Simulation summary

PBE+D3 gives ZnGeN₂ (zinc germanium nitride) (space group R3m) (remark: without LO-TO splitting) a highest-frequency Γ mode without LO–TO splitting of 732 cm⁻¹. Experimentally, ZnGeN2 (Pna21) has a highest zone-centre phonon of 785.9 cm⁻¹ (single crystal, polarized micro-Raman).
GGA-PBEsol predicts that Mo₂S₂SeTe (space group P3m1) has a calculated min. direct gap of 0.535 eV.
r²SCAN gives SnGe₂Si₃N₈ (space group C2) an a of 9.476 Å, a lattice parameter b of 6.793 Å, a c lattice constant of 6.642 Å, a density of 4.969 g/cc, a mean distance to the closest neighbouring atom of 1.768 Å and a lattice parameter β (conventional cell) of 134.0 degrees.
GGA-PBEsol gives VTaSi₂ (space group Immm) a volume of 14 A^3/atom.